Within r2SCAN+U, HfFeF6 [#2] is found to have a volume of 15.2 Å³ per atom.

Within r2SCAN, VCr2Si [P42/mmc] is found to have a volume of 11.7 Å³ per atom.

Within r2SCAN+U, CuAgNa2Cl5 [#36] is found to have a volume of 23.2 Å³ per atom.

Within r2SCAN, YPd3Al2 [P6/mmm] is found to have a volume of 17.4 Å³ per atom.

PtTlRbF6 [#149] was studied in r2SCAN, where its volume equals 20.8 Å³ per atom.

PdNi3Fe [#2] was studied in r2SCAN, where its volume equals 11.8 Å³ per atom.

CuTlRbBr4 [#2] was studied in r2SCAN+rVV10, where its volume equals 31.2 Å³ per atom.

ordered Ba0.5Sr0.5MoO4 [#119] was studied in r2SCAN, where its volume equals 18.0 Å³ per atom.

C8H6N2O3S [#19] was studied in r2SCAN+rVV10, where its volume equals 10.3 Å³ per atom.

Within r2SCAN+rVV10, SbI3Cl8 [#2] is found to have a volume of 31.1 Å³ per atom. In the lab, SbI3Cl8 (P-1) shows a volume of 31.29 Å³/atom (diffraction).

Within r2SCAN, SnPd2Sr [#166] is found to have a volume of 24.1 Å³ per atom.

Fe2O(BO3) [Pmc21] was studied in r2SCAN+U, where its volume equals 9.9 Å³ per atom. In experiments on Fe2O(BO3) (P21/c), the volume is 9.83 Å³/atom (diffraction).

WCu2O4 [#2] was studied in r2SCAN, where its volume equals 12.5 Å³ per atom. Experiment gives WCu2O4 (P1) a volume of 12.58 Å³/atom (diffraction).

Within r2SCAN, ScNiAu2 [I-4m2] is found to have a volume of 16.0 Å³ per atom.

Within r2SCAN+rVV10, BiSnSr2N [#123] is found to have a volume of 25.9 Å³ per atom.

cobalt dioxide [#8] was studied in r2SCAN+U+rVV10, where its volume equals 9.9 Å³ per atom. Measurements on it find a volume of 10.12 Å³/atom (diffraction).

Within r2SCAN+rVV10, TiMn2Tl2Te6 [#12] is found to have a volume of 30.0 Å³ per atom.

Within r2SCAN+U, NpAlAcO6 [#149] is found to have a volume of 14.5 Å³ per atom.

Within r2SCAN, SrCaAgSi3 [Fmmm] is found to have a volume of 22.8 Å³ per atom.

Within r2SCAN+rVV10, NpY2Na3Se6 [#12] is found to have a volume of 25.6 Å³ per atom.

Within r2SCAN+rVV10, Ti2SbSe6 [C2/m] is found to have a volume of 24.3 Å³ per atom.

Os3MnLa5O16 [#2] was studied in r2SCAN+U, where its volume equals 13.0 Å³ per atom.

SnCuY2 [#11] was studied in r2SCAN, where its volume equals 24.8 Å³ per atom.

Within r2SCAN, ZrCu2Ca2S5 [#12] is found to have a volume of 19.4 Å³ per atom.

CoSbSe [#198] was studied in r2SCAN, where its volume equals 18.1 Å³ per atom.

Within r2SCAN, CeFe4Sb12 [Im-3] is found to have a volume of 22.4 Å³ per atom.

Pu2Cl3F [#12] was studied in r2SCAN+rVV10, where its volume equals 24.6 Å³ per atom.

Pt4AlSi3 [Pm] was studied in r2SCAN, where its volume equals 15.1 Å³ per atom.

CuCeK2Cl8 [#2] was studied in r2SCAN+rVV10, where its volume equals 28.1 Å³ per atom.

C18H33N3O5 [#1] was studied in r2SCAN+rVV10, where its volume equals 8.4 Å³ per atom.

Au3PtLa2Ge4 [#115] was studied in r2SCAN, where its volume equals 20.7 Å³ per atom.

Cu2PbRb3F9 [#164] was studied in r2SCAN, where its volume equals 15.8 Å³ per atom.